First-principles data

crystal, space group, system, functional, remark, result, measured
ordered Ge0.25Si0.75O2, P-4m2, external pressure of 6 GPa, PBE, -, volume change -3.992 %, -
ordered Si0.5Ge0.5, P3m1, -, r²SCAN, -, "elastic constant C33 196.0 GPa; elastic constant C44 53.71 GPa; ν_VRH 0.204; theoretical Vickers hardness (Hv, empirical model) 9.423 GPa; aggregate compressional wave velocity VP 6.540 km s⁻¹; polycrystalline transverse sound velocity 3.989 km s⁻¹", -
BaCu2S3, Cmcm, -, PBEsol, -, electronic DOS in a window of about ±0.4 eV centered on the Fermi energy 0.655 states/eV per atom, -
BeZnO2, P3m1, -1.5% isotropic strain within the (0001) plane, GW (G0W0 from PBE), -, calculated lowest direct band-gap energy E_dir 3.970 eV, -
C15 CaAl2, Fd-3m, +3% biaxial strain in the (001) plane, PBEsol, -, "electronic DOS in a window of about ±0.2 eV centered on the Fermi energy 0.465 states/eV per atom; strain-induced change in total energy 14.94 meV atom⁻¹; average in-plane normal stress (+ tensile, − compressive) 3.572 GPa", -
SnPbGe2, R3m, -, vdW-DF2, -, lowest optical phonon frequency at Γ (imaginary shown as negative) 25.31 cm⁻¹, -
TaSi3Ge4, P-43m, -, PET-OMat-S (machine-learned potential), -, ΔEf 0.4 eV atom⁻¹, -
HfTi2NbSi4, Pmmm, +1.2% biaxial strain in the (001) plane, PBE, -, "electronic DOS in a window of about ±0.2 eV centered on the Fermi energy 0.594 states/eV per atom; strain-induced change in total energy 2.147 meV atom⁻¹; average in-plane normal stress (+ tensile, − compressive) 1.812 GPa", -
PtNi2Fe3, P3m1, -, PET-OMat-S (machine-learned potential), -, lowest optical phonon frequency at Γ (imaginary shown as negative) 108.1 cm⁻¹, -
chalcopyrite zinc germanium phosphide, -, +0.5% uniaxial strain parallel to [001], PBEsol, -, conduction-band effective mass 0.35 mₑ, -
BaMn2SbBi, P3m1, -, MACE-MPA-0 (machine-learned potential), -, ΔEf -0.2 eV atom⁻¹, -
Ge3SiO8, C2, +1% biaxial strain in the (001) plane, LDA, -, conduction-band effective mass 0.47 mₑ, -
α-beryllium chloride, -, +3.6% isotropic strain within the (001) plane, LDA, -, average volume per atom 22 A^3/atom, unstrained BeCl2 (Ibam): volume = 22.58 Å³/atom (diffraction)
Ba2FeNbO6 (barium iron niobate), P4/mmm, +2% isotropic strain within the (001) plane, PW91, -, electronic DOS in a window of about ±0.2 eV centered on the Fermi energy 0.232 states/eV per atom; spin polarization ratio near the Fermi energy -35.55 %; max. atomic spin moment ms 3.590 μ_B, -
ordered InP0.5As0.5, Cm, -, PBE, -, average volume per atom 28 A^3/atom, -
AlBN2, Pmmn, at 6 GPa, rev-vdW-DF2, -, lattice parameter a 2.756 Å; unit-cell parameter b 4.965 Å; length of lattice vector c 5.061 Å; calculated density 3.156 g cm⁻³; mean nearest-neighbour distance 1.559 Å; minimum first-shell distance around B 1.463 Å, -
ordered GaTe0.5S0.5, R-3m, -, WC, -, electronic DOS in a window of about ±0.2 eV centered on the Fermi energy 0.457 states/eV per atom; average band velocity magnitude at EF 8.058 10⁵ m/s, -
K2CdHgCl6, P4/mmm, at 4.5 GPa, HSE06, -, calculated lowest direct band-gap energy E_dir 3.481 eV, -
ordered Bi2S1.5Te1.5, -, "2D sheet, uniaxial strain εyy = +1%, y in-plane and ⊥ shortest lattice vector", LDA, doubtful, ionization potential 5.6 eV, -
NaLiNb2O6, R3, external pressure of 6 GPa, RPBE, -, conduction-band effective mass 1.49 mₑ, -
C14 ZrMn2, P6_3/mmc, -, PET-OMat-S (machine-learned potential), -, average volume per atom 14 A^3/atom, -
CaSnO2S, P4/mmm, -, PBEsol, -, lowest optical phonon frequency at Γ (imaginary shown as negative) -224.9 cm⁻¹, -
Zr2CTe, P63/mmc, -, TPSS, doubtful: it includes the strain energy of another functional's geometry, ΔEf -1.1 eV atom⁻¹, -
Hf3Zr3Ti2O16, C2, +0.5% isotropic strain within the (010) plane, PBE, -, calculated lowest direct band-gap energy E_dir 3.448 eV, -